DFT results

Crystal; Space group; Case; Functional; Remark; Result; experiment
GaAlO3; #160; -2% biaxial strain in the (0001) plane; TPSS; -; electron effective mass 0.34 m_e; -
Li2Cr2TeO6; #12; -; PBE+U; -; largest spin moment on one atom 3.710 μB; -
Fe4PbSi3; #146; -; PBE; -; magnetic moment 0.49 μB/atom; -
Ge3Si3P4As2; -; freestanding sheet, +2% biaxial strain in its plane; HSE06@PBE; doubtful; electron affinity 3.71 eV; -
MgCd2S3; #186; +1% biaxial strain in the (10-10) plane; HSE06@PBE; -; calculated band gap 2.41 eV; -
MgB2ZrO6; #148; -; MACE-MPA-0 (machine-learned potential); -; "shear modulus (Hill average) 72.44 GPa; Young's modulus (Hill average) 183.5 GPa; elastic constant C11 288.5 GPa; elastic constant C12 95.28 GPa; elastic constant C13 70.54 GPa; elastic constant C33 173.2 GPa"; -
MnFeB2; #11; +1% biaxial strain in the (001) plane, other dimensions held; PBEsol; -; magnetic moment 0.78 μB/atom; unstrained MnFeB2 (alloy, Pnma): saturation moment per atom 0.6816 μB (magnetometry)
ordered Mg0.75Zn0.25S; #12; +2.4% biaxial strain in the (010) plane, other dimensions held; r²SCAN; -; "hole mass (harmonic mean over directions) 0.711 m_e; energy relative to the unstrained cell 11.75 meV/atom; mean in-plane stress, positive in tension 4.417 GPa"; -
ScInN2; P4/mmm; -; LDA; -; electron effective mass 0.10 m_e; -
Ca3In; Fm-3m; +1.5% biaxial strain in the (111) plane; PBEsol; -; "lattice constant a 7.998 Å; density 3.053 g/cm³; mean distance to the nearest neighbour 3.410 Å; shortest distance from In to its first shell of neighbours 3.401 Å; longest distance from In to its first shell of neighbours 3.484 Å; strain normal to the (111) plane -0.416 %"; unstrained Ca3In (Fe3Al type (D0_3), Fm-3m): a = 7.86 Å
HfSSe; P-3m1; -; PBE+D3(BJ); -; "density 7.011 g/cm³; mean distance to the nearest neighbour 2.579 Å; lattice constant a 3.657 Å; mean distance from the Hf site to its 6 nearest neighbours 2.601 Å"; a = 3.682 Å (CdI2 type)
Al2NP; #8; on the lattice of Ga2NP; HSE06; -; calculated smallest direct gap 1.225 eV; -
BiTiO3; #160; at 2.5 GPa; PBEsol; -; "lattice constant a 5.540 Å; lattice constant c 6.837 Å; density 8.357 g/cm³; mean distance to the nearest neighbour 2.039 Å; mean distance from the Ti site to its 6 nearest neighbours 1.967 Å"; -
SrPbTi2O6; #121; -; PBEsol; doubtful; electron effective mass 0.63 m_e; -
TiSiC2; #156; on the lattice of ZrSiC2; PBEsol; -; electron effective mass 0.76 m_e; -
AlGaSb2; P-4m2; -; r2SCAN+D4; -; volume 28.9 Å³/atom; -
AuCdSn2; #187; -2.4% uniaxial strain along [11-20]; PBE; -; volume 25.8 Å³/atom; -
WC-type MoN; -; -; LDA; -; volume 9.8 Å³/atom; MoN (P63mc): volume 10.01 Å³/atom (diffraction)
Si2N2O; Cmc21; -2.4% biaxial strain in the (001) plane; PET-MAD-S 1.6 (machine-learned potential); -; volume 11.4 Å³/atom; unstrained Si2N2O (Cmc21): volume 11.70 Å³/atom (diffraction)
ZrNbN2; #123; -2% uniaxial strain along [110]; PBE; -; volume 11.3 Å³/atom; -
Sn4Ge4Se7Te; #6; -; LDA; doubtful; electron effective mass 0.19 m_e; -
ordered ZnSe0.5Te0.5; #187; on the lattice of Mn2SeTe; rSCAN; -; "density of states within about 0.2 eV of the Fermi level 0.176 states/eV per atom; mean Fermi velocity 4.504 10⁵ m/s"; -
cubic CaTiO3; Pm-3m; at 6 GPa; PBE; -; volume 11.4 Å³/atom; CaTiO3 (Pnma) at ambient pressure: volume 11.18 Å³/atom (diffraction)
Mg2PbSbBr3; #123; -; LDA; -; "density 5.173 g/cm³; mean distance to the nearest neighbour 2.881 Å; lattice constant a 5.762 Å; lattice constant c 5.968 Å; mean distance from the Sb site to its 6 nearest neighbours 2.915 Å"; -
Ta2NbN3; #187; -; PBE; -; density of states within about 0.4 eV of the Fermi level 0.279 states/eV per atom; -
CrAu7; #225; -; PBEsol; -; magnetic moment 0.55 μB/atom; -
o-LiMnO2; -; -; PET-OMat-S+D3(BJ) (machine-learned potential); -; volume 9.4 Å³/atom; volume 9.26 Å³/atom (diffraction)
Zn3As2; Ia-3; -1% biaxial strain in the (001) plane; PBE; -; "energy relative to the unstrained cell 1.203 meV/atom; mean in-plane stress, positive in tension -0.831 GPa"; -
NiSi2; #225; +1.2% biaxial strain in the (001) plane; LDA; -; "density of states within about 0.2 eV of the Fermi level 0.293 states/eV per atom; mean Fermi velocity 6.715 10⁵ m/s; energy relative to the unstrained cell 1.551 meV/atom; mean in-plane stress, positive in tension 1.785 GPa"; -
CsRbPtI6; F-43m; -2.4% biaxial strain in the (111) plane, other dimensions held; r²SCAN; -; "mean distance to the nearest neighbour 2.974 Å; shortest distance from Pt to its first shell of neighbours 2.691 Å; longest distance from Pt to its first shell of neighbours 2.691 Å"; -
In2Ga2PAs2Sb; #25; +1.6% uniaxial strain along [001]; HSE06; -; calculated smallest direct gap 0.563 eV; -
HfNbCN; #123; -; LDA (VWN); -; "density of states within about 0.2 eV of the Fermi level 0.360 states/eV per atom; mean Fermi velocity 7.824 10⁵ m/s"; -